Simulation summary

## TiCoPtCu (space group Pmmm)
DFT-PBEsol results
theoretical Eg: 0.00 eV

## PbSnSSe (space group R3m)
optB88-vdW results
formation enthalpy: -0.59 eV atom⁻¹

## Ag (space group Fm-3m)
DFT (LDA) results
D(E) averaged from about 0.4 eV below to about 0.4 eV above EF: 0.262 states/eV per atom
Drude ħω_p (rms average over x, y and z): 9.224 eV
direction-averaged ρλ: 8.307 10⁻¹⁶ Ω m²
measured: plasma energy = 8.9 eV (Drude fit to optical data)

## A15 V3Si (space group Pm-3n)
MACE-MPA-0 (machine-learned potential) results
formation enthalpy: -0.46 eV atom⁻¹
measured: formation enthalpy = -0.4809 eV/atom (powder, calorimetry)

## FePtPdNi (space group Pmmm)
DFT-PBE results
average volume per atom: 13.7 Å^3/atom

## Ga2AsP (space group P2_1/m), 2/2 SL
GFN1-xTB (tight binding) results
average volume per atom: 24.4 Å^3/atom

## PtSSe, sheet, two layers, parallel, Se over S
PBE+D3(BJ) results
binding energy per unit area between the two layers: 0.283 J/m2

## Co2Ni2CuPd (space group P3m1), 1 + 1 superlattice
DFT-PBE results
formation enthalpy: 0.08 eV atom⁻¹